Calculated properties

SevenNet-l3i5 (machine-learned potential) run on Mo1 O8 W3 [Pm-3m] finished: Debye temperature from elastic constants = 357.0 K
MACE-MPA-0 (machine-learned potential) run on CaSnP2O8 [C2/m] finished: atomic volume = 13.3 Å³ per atom
rev-vdW-DF2 run on Sb2 Se4 Si1 [R-3m] finished: elastic constant C44 = 30.23 GPa, Poisson's ratio (Hill) = 0.220
SCAN run on Au1 Cu1 Sc2 [Fm-3m] finished: formation enthalpy = -0.76 eV per atom
HSE06 run on SiGe [P-6m2], +1% biaxial strain in the (0001) plane finished: theoretical electronic band gap = 0.97 eV; vs experiment: Si0.5Ge0.5 (alloy, amorphous): optical gap = 1.43 eV (film, hydrogenated a-Si,Ge:H, about 50 at.% Ge, magnetron sputtered, Tauc plot)
PET-OMAD-S (machine-learned potential) run on Cl6 Na1 Sr2 Tl1 [R3] finished: atomic volume = 30.7 Å³ per atom
PBEsol run on wurtzite InN [P63mc] finished: atomic volume = 15.5 Å³ per atom; vs experiment: volume = 15.39 Å³/atom (diffraction)
r2SCAN run on As1 Hf1 Rh1 [F-43m], using the TiRhAs cell parameters finished: mean distance to the closest neighbouring atom = 2.536 Å, mean Hf-site bond distance (CN = 4) = 2.536 Å
RPA@r2SCAN run on Ca1 Sn1 Te2 [P4/mmm] finished: formation enthalpy = -1.06 eV per atom
PBEsol run on Mg1 Sn1 Te1 [F-43m], using the MgPtTe cell parameters finished: density of states N(E) averaged over approximately EF ± 0.2 eV = 0.468 states/eV per atom, average Fermi velocity = 8.071 10⁵ m/s, polarization-averaged intraband plasma energy = 6.797 eV, ρ0λ averaged over transport directions = 10.36 10⁻¹⁶ Ω m²
r2SCANh run on Ag2 In2 S1 Se5 Zn2 [P1] finished: energy relative to the composition-weighted average of AgZnInS3 and AgZnInSe3 in their Cm forms = 3.504 meV/atom
r2SCAN run on Ba1 Mg2 Pt1 Si1 [I4mm] finished: phonon-limited in-plane resistivity ρab at room temperature = 40.04 uOhm cm, phonon-limited resistivity along the c axis at room temperature = 10.89 uOhm cm, e-ph coupling constant = 0.285, conduction-electron mean free path at room temperature = 11.13 nm
PET-MAD-S 1.6 (machine-learned potential) run on Al1 Ba1 Ga1 Po4 [I222] finished: incompressibility = 22 GPa
r2SCAN run on Cd4 Se5 Sn1 [I4/mmm] (remark: without LO-TO splitting) finished: ω_max(Γ) = 164 cm⁻¹
Tersoff (force field) run on Ge2 Si1 [Imm2], under uniaxial strain of -1.5% in the [001] direction finished: atomic volume = 21.6 Å³ per atom
LDA run on GaBNP [P3m1] finished: theoretical electronic band gap = 0.46 eV
LDA run on GaAlIn2As2PSb [Pm] finished: energy relative to the composition-weighted average of GaAl3As2PSb and GaIn3As2PSb in their Pm forms = -5.098 meV/atom
HSE06+D3(BJ) run on As1 Si1 Te2 Zr2 [P-4m2] finished: formation enthalpy = -1.08 eV per atom
rVV10 run on Cu2TeI6 [R-3] finished: average electron effective mass = 0.33 m0
r2SCAN run on S5 Sr6 [C2/m] finished: mean Sr-site bond distance (CN = 5) = 3.022 Å
PBEsol run on Bi1 O4 Rb2 Sb1 [C2] finished: mean clamped-ion dielectric constant = 3.925, directionally averaged long-wavelength refractive index = 1.981
PBEsol run on B1 Ga3 N2 P2 [P-4m2] finished: atomic volume = 13.3 Å³ per atom
r2SCAN run on Cu3 Rh2 [I4/mmm] finished: density of states N(E) averaged over approximately EF ± 0.2 eV = 0.856 states/eV per atom, spin polarization around the Fermi energy = -45.98 %, highest spin magnetic moment among all atomic sites = 0.768 μB
r2SCAN+D3(BJ) run on Ba2 O6 Sr1 W1 [C2/m] finished: atomic volume = 15.7 Å³ per atom